First-principles data

formula	space group	method	remark	atomic volume [Å³/atom]	experiment
Sc6Al2O	Fm-3m	SevenNet-0 (machine-learned potential)	-	18.6	-
CoPt2	I41/amd	PET-OMat-S (machine-learned potential)	-	14.3	-
NbVIr2	P4/mmm	PBEsol	-	14.5	-
Co2Pt3Cu	P4/mmm	SevenNet-l3i5 (machine-learned potential)	-	13.6	-
LiCdHgGaTe4	I-4	r2SCAN	-	32.7	-
Cu₂S₄SiZn	Fmm2	HSE06	-	18.3	Cu2S4SiZn (Pmn21): volume 18.26 Å³/atom (296 K, diffraction)
Co₂Fe₄SiSn	P4̄m2	PET-OMat-S (machine-learned potential)	-	12.1	-
AuGaY₂	Amm2	r2SCAN	-	23.8	-
MoNbSe₄	Pmma	HSE06+D3(BJ)	-	19.5	-
Pt₄Ta₃V	Fmm2	r2SCAN	-	15.8	-
Nb₃Ni₄Ti	I4mm	r2SCAN	-	14.1	-
GaS₄Se₂Ta₄Te₂	Imm2	PET-MAD-S 1.6 (machine-learned potential)	-	23.1	-
4H-AgI	-	PET-OMat-S+D3(BJ) (machine-learned potential)	-	31.2	AgI (P6mm): volume 34.45 Å³/atom (diffraction)
SrI2-type EuI₂	-	PET-OMat-S+D3(BJ) (machine-learned potential)	-	38.8	EuI2 (Pnma): volume 41.82 Å³/atom (293 K, diffraction)
Al2Ga2PAs2Sb	P1	GFN1-xTB (tight binding)	-	23.5	-
AgNbS₂Se	Cmc2₁	r2SCAN	-	19.3	-
BaSr3Pt4Te4	C2/m	PBEsol	-	26.3	-
ZrTi3Pt4Pd8	I4/mmm	HSE06	-	15.0	-
Cl₆CsV	C2/m	PET-OMAD-S (machine-learned potential)	-	29.5	-
Pt12AlGa3	P-42m	MACE-MPA-0 (machine-learned potential)	-	15.3	-
Ir₃Mn	P6̄m2	MACE-MPA-0 (machine-learned potential)	-	13.8	-
MgO₅TiZr	C2/m	PBEsol	-	12.3	-
LiSr4TaNb2O12	I4/mmm	PBEsol	-	12.8	-
Ta3Ag2	Fmmm	EAM (force field)	doubtful: it relaxed to a cell whose proportions differ from the given one's by over 8%	18.3	-